First-principles data

DFT-LDA predicts that HfSi7C8 (P3m1) has a mass per unit volume of 4.523 g cm⁻³, a mean nearest-neighbour distance of 1.896 angstrom, a unit-cell parameter a of 3.110 angstrom, a cell length c of 20.65 angstrom and a mean distance between the hafnium site and the 4 closest atoms of 2.086 angstrom.
DFT (PBEsol) gives SiO2 (C2/m) an E_form of -2.7 eV/atom. Experiment gives SiO2 (phase not stated) a formation enthalpy of -908.3 kJ/mol (298 K).
DFT (PBE) predicts that SnSiO4 (Cc) (-1% uniaxial strain along [100]) has a unit-cell parameter a of 12.13 angstrom, a length of lattice vector b of 9.059 angstrom, a cell length c of 5.118 angstrom, a mass per unit volume of 2.716 g cm⁻³, a mean nearest-neighbour distance of 1.739 angstrom and a shortest center-to-vertex distance in the Si coordination polyhedron of 1.624 angstrom.
EAM (force field) gives AlCu7 (R-3m) an atomic volume of 12 Å³ per atom.
r2SCAN meta-GGA predicts that TiSiS2 (Pmm2) (remark: doubtful: it includes the strain energy of another functional's geometry) has an E_form of -0.7 eV/atom.
GFN1-xTB (tight binding) gives wurtzite InN (P63mc) (+1.6% uniaxial strain along [0001]) an atomic volume of 18 Å³ per atom. In experiments on unstrained InN (P63mc), the volume is 15.39 Å³/atom (diffraction).
r2SCAN meta-GGA gives HgZnSTe (R3m) an E_form of -0.4 eV/atom.
PET-OMat-S (machine-learned potential) gives InCu2Co (P4mm) a modulus of rigidity (Hill average) of 29.13 GPa, an isotropic Young's modulus in the Voigt–Reuss–Hill (VRH) scheme of 80.90 GPa, an elastic stiffness c11 of 128.1 GPa, an elastic stiffness c12 of 122.2 GPa, an elastic stiffness c13 of 112.4 GPa and an elastic stiffness c33 of 142.3 GPa.
DFT (PBEsol) predicts that Ni6Pt2GeSi7 (Pm) ((001)-plane biaxial strain: -1%) has a calculated energy band gap of 0.0 eV.
PBEsol+D3(BJ) predicts that Zn2SeTe (R3m) has an atomic volume of 24 Å³ per atom.
r2SCAN meta-GGA predicts that ilmenite-type NbLiO3 (R-3) has an E_form of -2.8 eV/atom. When NbLiO3 (hexagonal, R3c) is measured, the formation enthalpy is -1365.2 kJ/mol (298 K).
PET-OMat-S (machine-learned potential) gives ZrMn6Al3As3 (P-6m2) a lowest zone-center optical phonon frequency (negative if imaginary) of 105.2 cm^-1.
DFT (PBE) predicts that ReTiSe4 (P-6m2) (in the unit cell of WReSe4) has a magnetization M of 0.1 μB per atom.
r2SCAN meta-GGA predicts that SnTiO3 (Amm2) has an effective mass of electrons of 1.11 m_e.
DFT (PBE) gives AlGaAsSb (P3m1) ((0001)-plane biaxial strain: +0.8%) a strain along the (0001) plane normal of -0.310 %.
HSE06@PBE gives WSnO5 (Pmc2_1) (-2% [001] uniaxial strain) a calculated energy band gap of 3.3 eV.
PBE+D3(BJ) predicts that HfSnS4 (P-3m1) (-0.5% uniaxial strain along [11-20]) has a unit-cell parameter a of 3.635 angstrom, a cell length c of 11.61 angstrom, a mass per unit volume of 5.337 g cm⁻³, a mean nearest-neighbour distance of 2.557 angstrom, a shortest center-to-vertex distance in the S coordination polyhedron of 2.545 angstrom and a maximum distance from S to its first-shell neighbors of 2.576 angstrom.
r2SCAN meta-GGA predicts that InI (Cmcm) has an E_form of -0.7 eV/atom. In experiments on it, the formation enthalpy is -116.3 kJ/mol, or -0.6027 eV/atom (298 K).
MACE-MPA-0 (machine-learned potential) predicts that Bi3Mn4As (P-6m2) has a modulus of rigidity (Hill average) of 26.84 GPa, an isotropic Young's modulus in the Voigt–Reuss–Hill (VRH) scheme of 70.05 GPa, an elastic stiffness c11 of 89.75 GPa, an elastic stiffness c12 of 44.36 GPa, an elastic stiffness c13 of 48.91 GPa and an elastic stiffness c33 of 75.84 GPa.
MACE-MPA-0 (machine-learned potential) predicts that Nb2Zr2HfN5 (R3m) ((0001)-plane biaxial strain: +1.6%) has a strain energy of 6.117 meV/atom and an average in-plane normal stress (+ tensile, − compressive) of 5.222 GPa.
DFT (PBEsol) predicts that Na2PtCl6 (Fm-3m) has an atomic volume of 24 Å³ per atom.
MACE-MPA-0 (machine-learned potential) gives MoGeSi (I4mm) (+0.75% uniaxial strain along [001]) a strain energy of 0.865 meV/atom and a uniaxial stress (+ tensile, − compressive) of 2.544 GPa.
DFT (PBE) gives RuZrBa2O6 (Fm-3m) a magnetization M of 0.2 μB per atom.
DFT (PBEsol) predicts that BaTiO2S (P4/mmm) (on the lattice of PbTiO2S) has an effective mass of electrons of 0.38 m_e.